With r2SCAN meta-GGA, we obtain for CaSc2FeO6 (R-3) an a-axis length of 5.520 angstrom, a lattice constant c of 13.37 angstrom, a crystallographic density D_x of 3.980 g/cm^3 and a mean nearest-neighbour (NN) spacing of 1.976 angstrom.
With HSE06 hybrid DFT, we obtain for Pb3Mg2S3Se2 (Imm2, no. 44) (at 4 GPa) an a-axis length of 3.942 angstrom, a unit-cell edge length b of 5.729 angstrom, a lattice constant c of 20.21 angstrom, a crystallographic density D_x of 6.726 g/cm^3, a mean nearest-neighbour (NN) spacing of 2.713 angstrom and a d_min(Se–first shell) of 2.803 angstrom.
With HSE06 hybrid DFT, we obtain for ZnHg3Cd2S6 (Cm, no. 8) (at 4 GPa) an a-axis length of 14.98 angstrom, a unit-cell edge length b of 4.032 angstrom, a lattice constant c of 9.654 angstrom, a crystallographic density D_x of 6.405 g/cm^3 and a mean nearest-neighbour (NN) spacing of 2.444 angstrom.
With GGA-PBEsol, we obtain for Ta3Ti (Fm-3m, no. 225) an a-axis length of 6.519 angstrom, a crystallographic density D_x of 14.16 g/cm^3 and a mean nearest-neighbour (NN) spacing of 2.823 angstrom.
Calculations on AlGa5N3As3 (P3m1, no. 156) (+2.4% biaxial strain in the (0001) plane) with r2SCAN meta-GGA yield an a-axis length of 3.654 angstrom, a lattice constant c of 17.78 angstrom, a crystallographic density D_x of 5.186 g/cm^3, a mean nearest-neighbour (NN) spacing of 2.109 angstrom, a d_min(N–first shell) of 1.958 angstrom and a longest center-to-vertex distance in the N coordination polyhedron of 2.171 angstrom.
Calculations on Co5IrSc6 (Cmmm, no. 65) (+4.5% uniaxial strain along [001]) with GGA-PBEsol yield an a-axis length of 4.315 angstrom, a unit-cell edge length b of 12.94 angstrom, a lattice constant c of 6.464 angstrom, a crystallographic density D_x of 6.965 g/cm^3, a mean nearest-neighbour (NN) spacing of 2.675 angstrom and a d_min(Sc–first shell) of 2.669 angstrom.
Calculations on C10H2F4O2S (P-1, no. 2) with r2SCAN+D3(BJ) yield an a-axis length of 5.641 angstrom, a unit-cell edge length b of 8.063 angstrom, a lattice constant c of 10.75 angstrom, a crystallographic density D_x of 1.979 g/cm^3, a mean nearest-neighbour (NN) spacing of 1.309 angstrom and a d_min(S–first shell) of 1.714 angstrom. Measurements on it find a = 5.802 Å (single crystal, 120 K, single-crystal X-ray diffraction, on the paper's own axes).
Calculations on AuMoZr2 (P4/mmm, no. 123) with r2SCAN meta-GGA yield an a-axis length of 3.411 angstrom, a lattice constant c of 6.607 angstrom, a crystallographic density D_x of 10.27 g/cm^3 and a mean nearest-neighbour (NN) spacing of 2.896 angstrom.
Calculations on Ba2SiO4 (P2_1/m, no. 11) (-2.4% biaxial strain in the (100) plane) with HSE06 hybrid DFT yield an a-axis length of 5.968 angstrom, a unit-cell edge length b of 5.586 angstrom, a lattice constant c of 7.592 angstrom, a crystallographic density D_x of 4.943 g/cm^3, a mean nearest-neighbour (NN) spacing of 1.921 angstrom and a d_min(Si–first shell) of 1.630 angstrom. When unstrained Ba2SiO4 (Pnma) is measured, the density is 5.4 g/cm³.
With r2SCAN meta-GGA, we obtain for Zn5Ag (Cmmm, no. 65) (-2.4% biaxial strain in the (001) plane) an a-axis length of 3.777 angstrom, a unit-cell edge length b of 11.54 angstrom, a lattice constant c of 3.959 angstrom, a crystallographic density D_x of 8.366 g/cm^3, a mean nearest-neighbour (NN) spacing of 2.666 angstrom and a d_min(Zn–first shell) of 2.635 angstrom.
Calculations on Zr2Hf2N3 (R3m, no. 160) (-1.6% uniaxial strain along [0001]) with r2SCAN meta-GGA yield an a-axis length of 3.220 angstrom, a lattice constant c of 31.32 angstrom, a crystallographic density D_x of 10.30 g/cm^3, a mean nearest-neighbour (NN) spacing of 2.253 angstrom, a d_min(N–first shell) of 2.212 angstrom and a longest center-to-vertex distance in the N coordination polyhedron of 2.298 angstrom.
With r2SCAN meta-GGA, we obtain for Nb3In (P4/mmm) an a-axis length of 3.436 angstrom, a lattice constant c of 6.390 angstrom, a crystallographic density D_x of 8.665 g/cm^3 and a mean nearest-neighbour (NN) spacing of 2.873 angstrom.
With r2SCAN meta-GGA, we obtain for CaYZn2Ga2 (P-3m1) (+1% biaxial strain in the (0001) plane) an a-axis length of 4.441 angstrom, a lattice constant c of 7.399 angstrom, a crystallographic density D_x of 5.245 g/cm^3, a mean nearest-neighbour (NN) spacing of 2.764 angstrom, a d_min(Y–first shell) of 3.053 angstrom and a longest center-to-vertex distance in the Y coordination polyhedron of 3.053 angstrom.
Calculations on C22H18N2O2S4 (P21/c) (at 2 GPa) with r2SCAN+D3(BJ) yield an a-axis length of 17.84 angstrom, a unit-cell edge length b of 5.907 angstrom, a lattice constant c of 8.765 angstrom, a crystallographic density D_x of 1.692 g/cm^3, a mean nearest-neighbour (NN) spacing of 1.192 angstrom and a d_min(C–first shell) of 1.080 angstrom. As measured, C22H18N2O2S4 (P21/c) has a = 18.891, b = 6.409, c = 9.138 Å (single crystal, 298 K, single-crystal X-ray diffraction, on the paper's own axes).
With r2SCAN meta-GGA, we obtain for ZnMgSr4Sb4 (Cm, no. 8) (+1.5% biaxial strain in the (001) plane) an a-axis length of 18.00 angstrom, a unit-cell edge length b of 4.790 angstrom, a lattice constant c of 7.831 angstrom, a crystallographic density D_x of 4.561 g/cm^3, a mean nearest-neighbour (NN) spacing of 3.041 angstrom and a d_min(Sb–first shell) of 2.817 angstrom.
Calculations on Zn5CdMgO7 (R3m, no. 160) (at 7.5 GPa) with r2SCAN meta-GGA yield an a-axis length of 3.204 angstrom, a lattice constant c of 55.95 angstrom, a crystallographic density D_x of 5.764 g/cm^3, a mean nearest-neighbour (NN) spacing of 1.949 angstrom, a d_min(Cd–first shell) of 2.131 angstrom and a longest center-to-vertex distance in the Cd coordination polyhedron of 2.167 angstrom.
Calculations on TiCuInCl6 (P312, no. 149) with HSE06 hybrid DFT yield an a-axis length of 6.448 angstrom, a lattice constant c of 6.887 angstrom, a crystallographic density D_x of 2.940 g/cm^3, a mean nearest-neighbour (NN) spacing of 2.462 angstrom, a d_min(Cu–first shell) of 2.546 angstrom and a longest center-to-vertex distance in the Cu coordination polyhedron of 2.546 angstrom.
With r2SCAN meta-GGA, we obtain for Mo5WNb2 (Imm2, no. 44) an a-axis length of 3.185 angstrom, a unit-cell edge length b of 4.500 angstrom, a lattice constant c of 18.07 angstrom, a crystallographic density D_x of 10.89 g/cm^3 and a mean nearest-neighbour (NN) spacing of 2.733 angstrom.
Calculations on ScInPbCl6 (P312) (+1.5% uniaxial strain along [0001]) with HSE06 hybrid DFT yield an a-axis length of 7.106 angstrom, a lattice constant c of 6.867 angstrom, a crystallographic density D_x of 3.206 g/cm^3, a mean nearest-neighbour (NN) spacing of 2.633 angstrom, a d_min(Sc–first shell) of 2.506 angstrom and a longest center-to-vertex distance in the Sc coordination polyhedron of 2.506 angstrom.
Calculations on Ga3In4As4Sb3 (R3m) (+2% biaxial strain in the (0001) plane) with r2SCAN meta-GGA yield an a-axis length of 4.417 angstrom, a lattice constant c of 73.42 angstrom, a crystallographic density D_x of 5.355 g/cm^3, a mean nearest-neighbour (NN) spacing of 2.585 angstrom, a d_min(In–first shell) of 2.649 angstrom and a longest center-to-vertex distance in the In coordination polyhedron of 2.841 angstrom.
With r2SCAN meta-GGA, we obtain for BaMgAgGa (R3m) (at 1.5 GPa) an a-axis length of 4.683 angstrom, a lattice constant c of 17.26 angstrom, a crystallographic density D_x of 5.155 g/cm^3, a mean nearest-neighbour (NN) spacing of 2.877 angstrom, a d_min(Ag–first shell) of 2.734 angstrom and a longest center-to-vertex distance in the Ag coordination polyhedron of 2.875 angstrom.
Calculations on Ca2Sr2SiGe (Imma, no. 74) (+3% biaxial strain in the (001) plane) with HSE06 hybrid DFT yield an a-axis length of 7.207 angstrom, a unit-cell edge length b of 7.207 angstrom, a lattice constant c of 15.14 angstrom, a crystallographic density D_x of 3.007 g/cm^3, a mean nearest-neighbour (NN) spacing of 3.069 angstrom and a d_min(Ge–first shell) of 3.058 angstrom.
Calculations on Ga3BP2Sb2 (Cm, no. 8) with r2SCAN meta-GGA yield an a-axis length of 6.815 angstrom, a unit-cell edge length b of 3.935 angstrom, a lattice constant c of 13.19 angstrom, a crystallographic density D_x of 5.008 g/cm^3, a mean nearest-neighbour (NN) spacing of 2.291 angstrom and a β (conventional cell) of 99.91 °.
Calculations on Cu6SnMoS8 (F-43m) with HSE06 hybrid DFT yield an a-axis length of 10.88 angstrom, a crystallographic density D_x of 4.399 g/cm^3, a mean nearest-neighbour (NN) spacing of 2.302 angstrom, a d_min(S–first shell) of 2.232 angstrom and a longest center-to-vertex distance in the S coordination polyhedron of 2.420 angstrom. Experimentally, Cu6SnMoS8 (hemusite) has a density of 4.47 g/cm³.
With r2SCAN meta-GGA, we obtain for Zn3SSeTe (Imm2) (+3% uniaxial strain along [010]) an a-axis length of 4.064 angstrom, a unit-cell edge length b of 4.184 angstrom, a lattice constant c of 16.74 angstrom, a crystallographic density D_x of 5.073 g/cm^3, a mean nearest-neighbour (NN) spacing of 2.451 angstrom and a d_min(Se–first shell) of 2.468 angstrom.
Calculations on NbZrHf2S8 (P3m1, no. 156) (at 6 GPa) with r2SCAN+D3(BJ) yield an a-axis length of 3.495 angstrom, a lattice constant c of 21.90 angstrom, a crystallographic density D_x of 5.719 g/cm^3, a mean nearest-neighbour (NN) spacing of 2.496 angstrom, a d_min(Zr–first shell) of 2.513 angstrom and a longest center-to-vertex distance in the Zr coordination polyhedron of 2.515 angstrom.
Calculations on MnTe2 (R-3m) (-1.6% biaxial strain in the (0001) plane) with rev-vdW-DF2 yield an a-axis length of 3.706 angstrom, a lattice constant c of 37.78 angstrom, a crystallographic density D_x of 6.877 g/cm^3, a mean nearest-neighbour (NN) spacing of 2.651 angstrom, a d_min(Mn–first shell) of 2.647 angstrom and a longest center-to-vertex distance in the Mn coordination polyhedron of 2.660 angstrom. As measured, unstrained MnTe2 (Pa-3) has a density of 6.15 g/cm³ (from lattice constant).
Calculations on Ni4MnY (F-43m, no. 216) with r2SCAN meta-GGA yield an a-axis length of 6.890 angstrom, a crystallographic density D_x of 7.687 g/cm^3 and a mean nearest-neighbour (NN) spacing of 2.560 angstrom. When Ni4MnY (F-43m) is measured, a = 6.972 Å (polycrystal, Debye-Scherrer X-ray diffraction).
With r2SCAN meta-GGA, we obtain for PtPdLa2Ge2N2 (P-4m2, no. 115) (+0.8% uniaxial strain along [110]) an a-axis length of 4.017 angstrom, a lattice constant c of 8.762 angstrom, a crystallographic density D_x of 8.839 g/cm^3, a mean nearest-neighbour (NN) spacing of 2.151 angstrom, a d_min(Ge–first shell) of 1.885 angstrom and a longest center-to-vertex distance in the Ge coordination polyhedron of 1.885 angstrom.
With r2SCAN meta-GGA, we obtain for NbZrCN (Pmma, no. 51) (+0.5% biaxial strain in the (001) plane) an a-axis length of 5.454 angstrom, a unit-cell edge length b of 3.148 angstrom, a lattice constant c of 5.477 angstrom, a crystallographic density D_x of 7.423 g/cm^3, a mean nearest-neighbour (NN) spacing of 2.259 angstrom and a d_min(C–first shell) of 2.260 angstrom.
Calculations on AlInB2P4 (P3m1, no. 156) (-3% biaxial strain in the (0001) plane) with r2SCAN meta-GGA yield an a-axis length of 3.471 angstrom, a lattice constant c of 12.39 angstrom, a crystallographic density D_x of 3.690 g/cm^3, a mean nearest-neighbour (NN) spacing of 2.113 angstrom, a d_min(B–first shell) of 1.957 angstrom and a longest center-to-vertex distance in the B coordination polyhedron of 2.099 angstrom.
Calculations on CN2OSe2 (P2_12_12_1, no. 19) (at 2 GPa) with r2SCAN+D3(BJ) yield an a-axis length of 4.354 angstrom, a unit-cell edge length b of 8.253 angstrom, a lattice constant c of 10.81 angstrom, a crystallographic density D_x of 3.659 g/cm^3, a mean nearest-neighbour (NN) spacing of 1.535 angstrom and a d_min(C–first shell) of 1.165 angstrom.